Calculated properties

RPBE run on 3R-MoS2 (R3m), freestanding sheet, 3 layers thick (remark: doubtful) finished: ionization potential (IP) = 5.11 eV [experimental value: MoS2 (2H monolayer, P63/mmc): ionisation energy 6.02 eV (monolayer, UPS)]
revTPSS run on HfSiC2 (R3m), B at the Si position (BSi), 1/7 substitution (remark: doubtful: it includes the strain energy of another functional's geometry) finished: substitution energy = 3.53 eV
PBEsol run on Ba2FeTaO6 (P4/mmm) finished: max. atomic spin moment ms = 3.770 μB
PBEsol run on Cu2InScO4 (P2/m), Si substituting for In, 1 in 4 finished: substitution energy = -1.39 eV
LDA run on ordered Al0.75In0.25Sb (P-43m), neutral Al on the Sb site (AlSb), 32-site supercell, all Δμ = 0 relative to the elemental phases (remark: doubtful) finished: defect formation energy = 2.08 eV
revPBE run on Fe3C, thin (100)-oriented layer, approximately 8 Å thick, with Co on the outermost Fe sites finished: vacuum work function = 3.72 eV
PBE run on fcc Ir(110) (Fm-3m), 4.1-Å-thick slab finished: mean NN distance = 2.574 Å, z_max − z_min of the slab's atomic positions = 2.519 Å, shortest interatomic contact = 2.519 Å
PBEsol run on SrFe2As2(101) (I4/mmm), 7.5-Å-thick slab (remark: doubtful) finished: density of states within about 0.2 eV of the Fermi energy = 0.913 states/eV per atom
PBE+D3(BJ) run on WTe2 (Pmn21), freestanding sheet, 2 layers thick finished: energy of cleavage = 0.59 J m-2
revPBE run on rutile VO2 (P42/mnm) finished: density of states within about 0.2 eV of the Fermi energy = 0.511 states/eV per atom, DOS spin polarization near EF = 98.33 %, max. atomic spin moment ms = 0.849 μB
PBE run on TiRuO4 (P-421m) finished: formation energy = -2.00 eV atom⁻¹
PBEsol+D3(BJ) run on BiSbTe3 (Immm), As at the Te position (AsTe) (next to 4 Bi and 2 Sb), x_As = 8.33% (remark: doubtful: differences from other cells or methods may come from unequal k-meshes, smearings or other settings) finished: density of states within about 0.4 eV of the Fermi energy = 0.623 states/eV per atom
PBEsol run on MoCoSi (Pnma) (remark: doubtful: it includes the strain energy of another functional's geometry) finished: formation energy = -0.52 eV atom⁻¹
LDA run on TiSSe (P3m1), freestanding sheet, 2 layers thick finished: density of states within about 0.2 eV of the Fermi energy = 0.257 states/eV per atom
LDA run on GeSe2(010) (Fdd2), 9.7-Å-thick slab finished: mean NN distance = 2.362 Å, z_max − z_min of the slab's atomic positions = 9.446 Å, shortest interatomic contact = 2.346 Å
PBE run on ordered TiSi0.5Ge0.5 (Pmmm), neutral missing Ti atom (VTi) (site 1 of 2), simulation box of 32 atoms finished: mean radial displacement of the defect's first coordination shell (positive outward) = -0.059 Å, maximum change in position of a host atom = 0.122 Å